formula; space group; system; observed; method; result
PbZnSeTe; R3m; at 2 GPa; -; PBEsol; "unit cell dimension a 4.065 Å; unit-cell edge length c 20.42 Å; density 8.168 g/cm^3; average nearest-neighbor distance ⟨dNN⟩ 2.797 Å; ⟨d⟩ from the Zn site to its 6 NNs 2.747 Å"
PdNiGe₂; Pmc2₁, orthorhombic; [010] axis strained uniaxially by -2.25%; -; PBEsol; "unit cell dimension a 3.514 Å; lattice constant b 5.874 Å; unit-cell edge length c 5.563 Å; density 8.976 g/cm^3; average nearest-neighbor distance ⟨dNN⟩ 2.389 Å; minimum distance from Ge to its nearest neighbors 2.364 Å"
ordered Hg₀.₂₅Zn₀.₇₅S; P3m1, trigonal; biaxial ε∥ = +1.5%, (0001) plane; -; PBE; "unit cell dimension a 3.987 Å; unit-cell edge length c 12.90 Å; density 4.908 g/cm^3; average nearest-neighbor distance ⟨dNN⟩ 2.389 Å; minimum distance from Hg to its nearest neighbors 2.548 Å; longest Hg bond length in the first coordination shell 2.559 Å"
ordered Mg₀.₅Hg₀.₅F₂; Cmmm, orthorhombic; biaxial ε∥ = +1.6%, (100) plane; -; PBE; "unit cell dimension a 7.128 Å; lattice constant b 7.388 Å; unit-cell edge length c 3.353 Å; density 5.660 g/cm^3; average nearest-neighbor distance ⟨dNN⟩ 2.090 Å; minimum distance from Mg to its nearest neighbors 2.015 Å"
FeB-type TiSi; Pnma; -; a = 6.55, b = 3.64, c = 4.99 Å (published cell of synthetic TiSi, on the paper's own axes), density = 4.24 g/cm³ (orthorhombic); PBE; "unit cell dimension a 6.535 Å; lattice constant b 3.648 Å; unit-cell edge length c 5.007 Å; density 4.226 g/cm^3; average nearest-neighbor distance ⟨dNN⟩ 2.487 Å"
ordered NaTa₀.₅Nb₀.₅O₃; R3̄, rhombohedral; [0001] axis strained uniaxially by -3%; -; PBE; "unit cell dimension a 5.592 Å; unit-cell edge length c 13.31 Å; density 5.747 g/cm^3; average nearest-neighbor distance ⟨dNN⟩ 2.080 Å; minimum distance from Ta to its nearest neighbors 1.991 Å; longest Ta bond length in the first coordination shell 1.991 Å"
Nb7Mn6B6C2; P6/m; -; -; PBE; "unit cell dimension a 9.176 Å; unit-cell edge length c 3.121 Å"
TaNb₅N₆; P6̄, hexagonal; -; -; r2SCAN; "unit cell dimension a 5.224 Å; unit-cell edge length c 5.813 Å; density 8.818 g/cm^3; average nearest-neighbor distance ⟨dNN⟩ 2.086 Å"
ordered Sn₀.₂Si₀.₈C; P3m1, trigonal; [11̄00] axis strained uniaxially by -2%; -; PBE; "unit cell dimension a 3.154 Å; unit-cell edge length c 13.18 Å; density 4.206 g/cm^3; average nearest-neighbor distance ⟨dNN⟩ 1.910 Å; minimum distance from C to its nearest neighbors 1.853 Å; longest C bond length in the first coordination shell 2.058 Å"
LaYLu₂O₆; Pm, monoclinic; [100] axis strained uniaxially by +1%; -; r2SCAN; "unit cell dimension a 5.921 Å; lattice constant b 3.635 Å; unit-cell edge length c 6.501 Å; density 7.997 g/cm^3; average nearest-neighbor distance ⟨dNN⟩ 2.240 Å; minimum distance from Lu to its nearest neighbors 2.117 Å"
AuCu5Sn6; P-3m1; +1.5% uniaxial strain along [0001]; -; r2SCAN; "unit cell dimension a 4.162 Å; unit-cell edge length c 15.58 Å; density 8.718 g/cm^3; average nearest-neighbor distance ⟨dNN⟩ 2.635 Å; minimum distance from Au to its nearest neighbors 2.733 Å; longest Au bond length in the first coordination shell 2.830 Å"
ordered Cd₀.₆Hg₀.₄Se; I4̄m2, tetragonal; biaxial ε∥ = -2.4%, (110) plane; -; PBEsol; "unit cell dimension a 4.362 Å; unit-cell edge length c 29.64 Å; density 6.685 g/cm^3; average nearest-neighbor distance ⟨dNN⟩ 2.633 Å; minimum distance from Se to its nearest neighbors 2.628 Å; longest Se bond length in the first coordination shell 2.649 Å"
α-quartz silica; P3₂21, trigonal; [11̄00] axis strained uniaxially by +2%; "unstrained SiO2 (α-quartz (low quartz), P3121): density = 2.65 g/cm³; unstrained SiO2 (α-quartz, P3121): a = 4.9, c = 5.397 Å (single crystal)"; PBE; "unit cell dimension a 5.097 Å; unit-cell edge length c 5.497 Å; density 2.446 g/cm^3; average nearest-neighbor distance ⟨dNN⟩ 1.626 Å; minimum distance from Si to its nearest neighbors 1.626 Å; longest Si bond length in the first coordination shell 1.629 Å"
YRu3Si2; P6/mmm; -3% biaxial strain in the (0001) plane; -; PBEsol; "unit cell dimension a 5.326 Å; unit-cell edge length c 3.733 Å; density 8.115 g/cm^3; average nearest-neighbor distance ⟨dNN⟩ 2.528 Å; minimum distance from Si to its nearest neighbors 2.418 Å; longest Si bond length in the first coordination shell 2.418 Å"
MoReS₄; -; two-dimensional (2D) nanosheet; -; LDA; "unit cell dimension a 3.067 Å; lattice constant b 5.423 Å; average nearest-neighbor distance ⟨dNN⟩ 2.373 Å; thickness d from the bottommost to the topmost atom 3.295 Å"
Sn₃S₅Se; P3m1, trigonal; at 1 gigapascals; -; PBE+D3(BJ); "unit cell dimension a 3.683 Å; unit-cell edge length c 17.09 Å; density 4.925 g/cm^3; average nearest-neighbor distance ⟨dNN⟩ 2.595 Å; minimum distance from Sn to its nearest neighbors 2.582 Å; longest Sn bond length in the first coordination shell 2.680 Å"
PbMg₃S₄; R3m, rhombohedral; at 4 gigapascals; -; PBE; "unit cell dimension a 3.978 Å; unit-cell edge length c 41.95 Å; density 3.538 g/cm^3; average nearest-neighbor distance ⟨dNN⟩ 2.456 Å; minimum distance from Pb to its nearest neighbors 2.732 Å; longest Pb bond length in the first coordination shell 2.966 Å"
Ruddlesden–Popper Li₂SrNb₂O₇; Cmcm, orthorhombic; biaxial ε∥ = -1.5%, (001) plane; Li2SrNb2O7 (Cmcm): a = 18.007, b = 5.598, c = 5.592 Å (diffraction, on the paper's own axes); PBE; "unit cell dimension a 17.96 Å; lattice constant b 5.549 Å; unit-cell edge length c 5.679 Å; density 4.685 g/cm^3; average nearest-neighbor distance ⟨dNN⟩ 2.007 Å; minimum distance from O to its nearest neighbors 1.865 Å"
PbSnSSe; R3m; at 3 GPa; -; PBEsol; "unit cell dimension a 4.124 Å; unit-cell edge length c 20.19 Å; density 7.320 g/cm^3; average nearest-neighbor distance ⟨dNN⟩ 2.878 Å; minimum distance from Sn to its nearest neighbors 2.836 Å; longest Sn bond length in the first coordination shell 2.923 Å"
ZrTaWN3; P3m1; at 5 GPa; -; r2SCAN; "unit cell dimension a 3.123 Å; unit-cell edge length c 7.639 Å; density 12.82 g/cm^3; average nearest-neighbor distance ⟨dNN⟩ 2.180 Å; minimum distance from W to its nearest neighbors 2.146 Å; longest W bond length in the first coordination shell 2.217 Å"
Tm₂Co₁₇B₃; R3̄m, rhombohedral; -; -; PBE; "unit cell dimension a 8.551 Å; unit-cell edge length c 12.25 Å"
L12 Pd₃Sn; Pm3̄m, cubic; -; a = 3.968 Å (297 K, X-ray diffraction); PBEsol; "unit cell dimension a 3.976 Å; density 11.57 g/cm^3; average nearest-neighbor distance ⟨dNN⟩ 2.811 Å; minimum distance from Pd to its nearest neighbors 2.811 Å; longest Pd bond length in the first coordination shell 2.811 Å"
Ti2SiGe; C2/m; -1% biaxial strain in the (001) plane; -; PBEsol; "unit cell dimension a 5.609 Å; lattice constant b 7.461 Å; unit-cell edge length c 2.857 Å; density 5.540 g/cm^3; average nearest-neighbor distance ⟨dNN⟩ 2.606 Å; minimum distance from Ge to its nearest neighbors 2.606 Å"
SnSb₂Te₄; I4̄m2, tetragonal; -; SnSb2Te4 (trigonal, R-3m): density = 6.493 g/cm³ (calculated from lattice parameters); PBEsol; "unit cell dimension a 6.115 Å; unit-cell edge length c 12.19 Å; density 6.355 g/cm^3; average nearest-neighbor distance ⟨dNN⟩ 3.040 Å; minimum distance from Te to its nearest neighbors 3.018 Å; longest Te bond length in the first coordination shell 3.078 Å"